Calculated properties

Ta3MoZn2C2 (P3m1) | PBEsol | E_f: -0.35 eV/atom
CoCuRhTa (F-43m) | r2SCAN | E_f: -0.21 eV/atom
B4Ir2Ta (Immm) | SCAN+rVV10 (remark: doubtful: it includes the strain energy of another functional's geometry) | E_f: -0.35 eV/atom
SrP3 (C2/m) | PBEsol | E_f: -0.68 eV/atom
Al7Ca2GaO14 (P1) | PBEsol | E_f: -2.96 eV/atom
Mo3Rh2W3 (P-4m2) | r2SCAN | E_f: 0.14 eV/atom
Ge3La2Ni (Pmm2) | PBEsol | E_f: -0.81 eV/atom
GeN2Ti3 (P63/mmc) | PET-MAD-S 1.6 (machine-learned potential) | E_f: -1.57 eV/atom
Ba2LaO6Zr (C2/m) | optB86b-vdW (remark: doubtful: it includes the strain energy of another functional's geometry) | E_f: -3.22 eV/atom
Cd2STe3Zn2 (C2) | PET-MAD-S 1.6 (machine-learned potential) | E_f: -0.65 eV/atom
GePd3 (I4/mcm) | vdW-DF-cx (remark: doubtful: it includes the strain energy of another functional's geometry) | E_f: -0.42 eV/atom
AgMgRuSi (F-43m) | HSE06 (remark: doubtful: it includes the strain energy of another functional's geometry) | E_f: -0.05 eV/atom
Cd3HgMg2Se6 (P3m1) | r2SCAN | E_f: -0.91 eV/atom
Pb5S2Se2Te (R3m) | r2SCAN | E_f: -0.64 eV/atom
Ti3Ag5 (Amm2) | SCAN+rVV10 | E_f: 0.04 eV/atom
Al2CrZn (I-4m2) | PET-OMat-S (machine-learned potential) | E_f: -0.09 eV/atom
AsCuNi (F-43m) | r2SCAN | E_f: -0.09 eV/atom
AlAs4GaIn4Sb2 (P1) | MACE-MPA-0 (machine-learned potential) | E_f: -0.22 eV/atom
Al2Se3 (Cc) | HSE06 | E_f: -0.99 eV/atom [experiment: formation enthalpy = -569 kJ/mol, or -1.18 eV/atom (298 K, thermochemical tables)]
InPdTi (P63/mmc) | r2SCAN | E_f: -0.50 eV/atom
HfTi2ZrN4 (P3m1) | MACE-MPA-0 (machine-learned potential) | E_f: -1.69 eV/atom
As4In7P3 (R3m) | PBEsol+D3 (remark: doubtful: it includes the strain energy of another functional's geometry) | E_f: -0.20 eV/atom
BCo2SiY (I4mm) | LDA | E_f: -0.75 eV/atom
F6GeInLi (P312) | SCAN+rVV10 (remark: doubtful: it includes the strain energy of another functional's geometry) | E_f: -2.66 eV/atom